Calculated properties

formula	symmetry	theory	remark	result	experimental value
Bi4Si3O12	I-43d	r2SCAN	-	optical dielectric constant 3.93; vibrational part of the static dielectric constant 11.6; refractive index n 1.98; birefringence Δn 0.000; electronic zero-frequency reflectivity R(0) 0.108; electronic polarizability αe 32.3 Å³ per formula unit	refractive index 2.05 (at 589 nm)
Mn4 O9 Ta2	P-3c1	r2SCAN+U and HSE06	-	optical dielectric constant 4.28; vibrational part of the static dielectric constant 11.9; refractive index n 2.07; birefringence Δn 0.065; electronic zero-frequency reflectivity R(0) 0.121; electronic polarizability αe 22.0 Å³ per formula unit	-
Ba2 Cr1 O6 Sb1	Fm-3m	HSE06	-	optical dielectric constant 4.39; refractive index n 2.09; birefringence Δn 0.000; electronic zero-frequency reflectivity R(0) 0.125; electronic polarizability αe 16.6 Å³ per formula unit	-
Ag1 F6 V1	C2/m	r2SCAN	has imaginary modes	optical dielectric constant 4.20; refractive index n 2.05; birefringence Δn 0.218; electronic zero-frequency reflectivity R(0) 0.119; electronic polarizability αe 14.2 Å³ per formula unit; max. polar LO freq. 717 cm^-1	-
F6 In1 Rh1	R-3	r2SCAN	-	optical dielectric constant 2.88; vibrational part of the static dielectric constant 2.47; refractive index n 1.70; birefringence Δn 0.048; electronic zero-frequency reflectivity R(0) 0.067; electronic polarizability αe 9.61 Å³ per formula unit	-
Al2 B2 O7 V1	R32	r2SCAN+U and HSE06	-	optical dielectric constant 2.57; vibrational part of the static dielectric constant 2.45; refractive index n 1.60; birefringence Δn 0.105; electronic zero-frequency reflectivity R(0) 0.054; electronic polarizability αe 11.8 Å³ per formula unit	-
Cu1 F5 Pd1	Immm	HSE06	-	optical dielectric constant 4.70; refractive index n 2.17; birefringence Δn 1.050; electronic zero-frequency reflectivity R(0) 0.136; electronic polarizability αe 12.0 Å³ per formula unit	-
Al2 Mg1 Te4	I-4	HSE06	-	optical dielectric constant 6.30; refractive index n 2.51; birefringence Δn 0.037; electronic zero-frequency reflectivity R(0) 0.185; electronic polarizability αe 34.4 Å³ per formula unit	-
Ruddlesden–Popper K2SrTa2O7	-	HSE06	-	optical dielectric constant 3.61; refractive index n 1.90; birefringence Δn 0.083; electronic zero-frequency reflectivity R(0) 0.096; electronic polarizability αe 19.1 Å³ per formula unit	-
Ba2 N2 O12 Si6 Sr1	P-3	HSE06	-	optical dielectric constant 2.86; refractive index n 1.69; birefringence Δn 0.001; electronic zero-frequency reflectivity R(0) 0.066; electronic polarizability αe 28.4 Å³ per formula unit	-
S2 Se1	C2	HSE06	-	optical dielectric constant 5.88; refractive index n 2.43; birefringence Δn 0.850; electronic zero-frequency reflectivity R(0) 0.173; electronic polarizability αe 11.3 Å³ per formula unit	-
BaCa4Se5	C2/m	HSE06	-	optical dielectric constant 4.97; refractive index n 2.23; birefringence Δn 0.008; electronic zero-frequency reflectivity R(0) 0.145; electronic polarizability αe 37.8 Å³ per formula unit	-